Computed values

## Au4Se4BrCl3 [P1]
rVV10 results
volume: 27.5 Å³/atom

## SrH4O2BrCl [Cm]
r²SCAN results
volume: 18.1 Å³/atom

## AuFeSc2C [P4/mmm], under 4 GPa pressure
PBEsol results
volume: 14.5 Å³/atom

## LaBiInS4Cl [Cm]
WC results
volume: 23.2 Å³/atom

## B4P3Sb [Amm2]
PET-MAD-S 1.6+D3(BJ) (machine-learned potential) results
volume: 13.0 Å³/atom

## GeS2 [P21/c]
LDA results
volume: 22.2 Å³/atom
experimental value: GeS2 (I-42d): volume = 22.88 Å³/atom (diffraction)

## Sn2PtNi [P-3m1]
LDA results
volume: 18.0 Å³/atom

## Al2Cu3Ag2 [C2/m]
r2SCAN+SOC results
volume: 14.0 Å³/atom

## Zn3HgSTe3 [P3m1], +2.4% biaxial strain parallel to (10-10)
Stillinger-Weber (force field) results
volume: 27.7 Å³/atom

## Ni2ZrSi2 [Fmmm]
MACE-MPA-0 (machine-learned potential) results
volume: 13.8 Å³/atom
experimental value: Ni2ZrSi2 (I4/mmm): volume = 13.61 Å³/atom (diffraction)

## LaAg2Si2 [Fmmm]
BLYP results
volume: 21.4 Å³/atom
experimental value: LaAg2Si2 (I4/mmm): volume = 19.63 Å³/atom (diffraction)

## magnesium acetylide [C2/m]
r²SCAN results
volume: 12.1 Å³/atom

## Cd5S2Se2Te [R3m]
r²SCAN results
volume: 22.8 Å³/atom

## Lu3ScB8 [P6/mmm], -1% biaxial strain in the (11-20) plane
OFR2 results
volume: 10.6 Å³/atom

## PbSn8Ge [P4/m]
HSEsol results
volume: 25.9 Å³/atom

## MgSe [P42/mnm], +0.8% biaxial strain in the (100) plane
PBEsol results
volume: 27.2 Å³/atom

## Hf2AlN [R-3m]
BLYP results
volume: 16.4 Å³/atom

## Au3Mg2Sb [P-3m1]
PBEsol results
volume: 19.0 Å³/atom

## HfCdCu2Se2Te2 [Fmm2], +0.5% biaxial strain parallel to (001)
SevenNet-0 (machine-learned potential) results
volume: 28.0 Å³/atom

## Cd4HgS5 [I-4m2]
PBEsol results
volume: 24.8 Å³/atom

## Ru2AgGa4 [I4/mmm]
HSE06 results
volume: 15.6 Å³/atom

## AlAuZnCa [Cmc21]
r²SCAN results
volume: 19.7 Å³/atom

## Hg3PbS2Te2 [Amm2]
HSE06 results
volume: 31.1 Å³/atom

## Al5PAsSb3 [Imm2]
PET-OMAD-S (machine-learned potential) results
volume: 25.9 Å³/atom

## Ga2InAlS4Se2 [P1], +2.4% axial strain in the [010] direction
r²SCAN results
volume: 24.4 Å³/atom

## NbW2TiC4 [Pmm2]
r²SCAN results
volume: 10.5 Å³/atom

## Al2Ga2P3Sb [P3m1]
r2SCANh results
volume: 22.2 Å³/atom

## ZnNiV4 [P4/mmm]
PET-OMat-S (machine-learned potential) results
volume: 13.0 Å³/atom

## Al2NP [Pmm2]
optB86b-vdW results
volume: 14.7 Å³/atom

## C11b AlCr2, -1.6% biaxial strain parallel to (110)
PBEsol results
volume: 11.9 Å³/atom

## Ni3CoLa4Ca2 [Cm], +1% biaxial strain parallel to (001)
r2SCAN+SOC results
volume: 26.8 Å³/atom

## Al2Ga2N3Sb [C2]
HSE06 results
volume: 14.2 Å³/atom